DFT results

According to r2SCAN, a (001) slab of orthorhombic Zr3Ni intermetallic (Cmcm) (treated as non-magnetic) has an E_surf of 1.70 J/m².

According to r2SCAN, tetragonal lutetium zirconium nitride (Lu6Zr13N20) (I4/m) has a total magnetic moment per atom of 0.00 μB per atom.

At the r2SCAN level, Ag3Ir3O11 (Pn-3) shows a formation enthalpy of -0.42 eV atom⁻¹.

At the r2SCAN level, triclinic MoFe7P8Se8 (P1) shows a computed electronic band gap of 0.29 eV.

At the r2SCAN level, monoclinic AlZn6AgTe2S6 (Cm) shows a dE_g/dT near 300 K (fixed lattice, r2SCAN phonons) of -0.387 meV/K.

At the r2SCAN level, a (001) slab of tetragonal scandium magnesium hafnium arsenide (Sc11Mg4Hf5As20) (I4/m) shows an E_surf of 0.72 J/m².

At the r2SCAN+rVV10 level, Cs2NaTlF6 (Fm-3m) shows a volume per atom of 17.7 A^3/atom.

At the r2SCAN+rVV10 level, cubic lanthanum bismuth telluride (La3BiTe3) (P2_13) shows a computed electronic band gap of 0.81 eV.

At the HSE06 level, LuPaO4 (P4/mmm) shows a computed minimum vertical gap between the valence and conduction bands of 4.21 eV.

At the HSE06 level, Ag2ZnF4 (Fd-3m) shows a computed electronic band gap of 2.94 eV.

At the r2SCAN level, tetragonal yttrium iron germanide (YFe4Ge2) (P4_2/mnm) shows a G of 31 GPa and an elastic modulus (E) of 87 GPa.

At the r2SCAN level, ThPt12 (Immm) shows a G of 59 GPa and an elastic modulus (E) of 157 GPa.

According to r2SCAN, Ca4NiGe3 (C2/m) has a crystal density of 3.71 g cm⁻³, an energy above the lowest-energy combination of other phases of 88 meV per atom, an E_coh per atom of 3.67 eV atom⁻¹ and a DOS(EF) of 0.50 per eV per atom.

At the r2SCAN level, a (01-11)-oriented trigonal W2HfBaK2O9 surface (P3m1) shows an E_surf of 1.10 J/m².

According to r2SCAN, tetragonal Sc4TcPt11 intermetallic (I4/mmm) has a G of 99 GPa and an elastic modulus (E) of 256 GPa.

According to r2SCAN+rVV10, rhombohedral potassium beryllium arsenide (K4BeAs2) (R-3m) has a volume per atom of 33.6 A^3/atom. Experiment gives it a volume of 34.33 Å³/atom (diffraction).

At the r2SCAN+rVV10 level, rhombohedral gold niobium sulfide (AuNb2S4) (R-3m) shows a volume per atom of 18.9 A^3/atom.

According to r2SCAN, the (11-2) surface of K3Na(SeO4)2 (C2/c) has an E_surf of 0.37 J/m².

According to r2SCAN, Cs2Ga2O(BO3)2 (P-31c) has a crystal density of 4.18 g cm⁻³, an energy above the lowest-energy combination of other phases of 35 meV per atom and an E_coh per atom of 5.32 eV atom⁻¹.

According to r2SCAN+D4, rhombohedral Ge2Te3 (R-3m) has a compression modulus of 32 GPa.

According to r2SCAN, tetragonal ordered BeGe0.5Si0.5N2 (I-42m) has a volume per atom of 8.7 A^3/atom.

At the a fit to the RPA's screening (on r2SCAN's bands) level, rhombohedral Be3B13N15 (R3m) shows a screening parameter of 1.57 Å⁻¹.

At the r2SCAN level, ScInGa2N4 (Pc) shows a compression modulus of 167 GPa.

At the r2SCAN level, a (321) slab of tetragonal Sc2Os intermetallic (I4/mcm) shows a WF of 3.29 eV.

According to a search for surface states (r2SCAN+rVV10), monoclinic ordered Hg0.5Cd0.5Al2Te4 (C2) (face: (2 0 -1)) has a computed Eg(surface) of 1.76 eV.

According to the study of a defect (r2SCAN, against HSE06's band edges), interstitial H in Li6SbAs (I41/amd) has an E_f(defect) at EF = (EV + EC)/2 for the most favorable chemical potentials of 1.41 eV.

At the r2SCAN level, Co2SiP (C2/m) shows a compression modulus of 208 GPa.

At the r2SCAN level, CsTb7Ni4Cu12Si14As2 (P4/mmm) shows a formation enthalpy of -0.66 eV atom⁻¹.

At the r2SCAN+rVV10 level, cubic cesium potassium oxide (CsKO) (P2_13) shows a volume per atom of 26.1 A^3/atom.

At the r2SCAN level, a (001)-oriented monoclinic Eu2Te4O11 surface (C2/c) shows an E_surf of 0.29 J/m².

At the r2SCAN+U level, gamma-Fe2SiO4 shows a formation enthalpy of -2.19 eV atom⁻¹. In the lab, it shows a formation enthalpy of -350 kcal/mol (spinel, 298 K).

According to r2SCAN, trigonal niobium rhenium platinum boride (Nb2RePtB5) (P-3m1) has a total magnetic moment per atom of 0.00 μB per atom.